{"formula": "Kr", "sg": "Fm3̄m", "experiment": "Kr (solid, Fm-3m): exciton binding energy = 1.53 eV (depends on the exciton model applied), refractive index = 1.346 (at 546.1 nm, solid at the triple point)", "xc": "HSE06+BSE", "lowest direct exciton binding energy [eV]": 2.007, "first bright exciton energy E_X [eV]": 6.643, "absorption edge at α = 10 μm⁻¹ [eV]": 6.412, "reflectivity at 589 nm [%]": 3.739, "RI at 589 nm": 1.479}
{"formula": "beta-PbO₂", "experiment": "a = 4.94, c = 3.36 Å (rutile type), density = 9.3 g/cm³", "xc": "r2SCAN", "a-axis lattice constant [Å]": 4.993, "unit-cell parameter c [Å]": 3.413, "density [g/cm³]": 9.335, "mean NN distance [Å]": 2.170, "shortest distance between lead and a neighbouring atom [Å]": 2.170}
{"formula": "C2As2F12N2Te4", "sg": "P21/c", "case": "at 1 GPa", "xc": "LDA", "remark": "doubtful", "hole eff. mass (directional harmonic avg.) [m₀]": 3.171}
{"formula": "C₁₄H₁₄N₄O₆", "sg": "P1̄", "case": "at a pressure of 1 GPa", "experiment": "C14H14N4O6 (P-1) at ambient pressure: volume = 9.12 Å³/atom (100 K, diffraction)", "xc": "r²SCAN+D3(BJ)", "cell volume per atom [Å^3/atom]": 8.3}
{"formula": "SiO2", "sg": "P6322", "case": "-1.6% uniaxial strain along [11-20]", "experiment": "unstrained SiO2 (quartz, P3121): band gap = 9.0 eV (approximate)", "xc": "DSH", "calculated electronic band gap [eV]": 10.57}
{"formula": "2H-WTe₂", "case": "at a pressure of 1 GPa", "xc": "DD-RSH-CAM", "absorption edge at α = 10 μm⁻¹ [eV]": 1.672, "reflectivity at 589 nm [%]": 41.57, "RI at 589 nm": 4.376, "extinction coefficient at 589 nm": 1.027, "RI at 193 nm": 1.574, "extinction coefficient at 193 nm": 2.459}
{"formula": "PbBr₄", "sg": "C2/c", "case": "at a pressure of 8 GPa", "xc": "r2SCAN", "remark": "doubtful", "conduction-band effective mass [m₀]": 0.32}
{"formula": "HgAg₂SiSeTe₃", "sg": "P1", "xc": "MACE-MPA-0 (machine-learned potential)", "polycrystalline shear modulus in the Voigt-Reuss-Hill approximation [GPa]": 7.10, "VRH Young's modulus [GPa]": 18.83, "highest Γ-point phonon frequency of the simulation cell [cm⁻¹]": 347.2, "ΔE relative to the Cm ordered structure (67% unlike pairs) [meV per atom]": 72.33, "ν (Hill average)": 0.326, "aggregate compressional wave velocity V_P [km/s]": 2.156}
{"formula": "TaWAs2", "sg": "Imm2", "xc": "PBEsol", "remark": "without LO-TO splitting", "highest Γ-point phonon frequency [cm⁻¹]": 277}
{"formula": "ZrBaN₂", "sg": "R3̄m", "case": "biaxially strained by +1.6% in the (101̄0) plane", "xc": "r2SCAN", "strain component in the direction normal to (101̄0) [%]": -0.832}
{"formula": "BaIn2", "sg": "P6/mmm", "xc": "PET-OMAD-S (machine-learned potential)", "E_f [eV atom⁻¹]": -0.44}
{"formula": "GeSiC", "sg": "P3̄m1", "case": "biaxially strained by -2.4% in the (0001) plane", "xc": "rev-vdW-DF2", "DOS near E_F (about ±0.2 eV) [states/eV per atom]": 0.172, "E_strained − E_unstrained [meV per atom]": 18.97, "mean in-plane stress σ_∥ (positive = tensile) [GPa]": -8.737}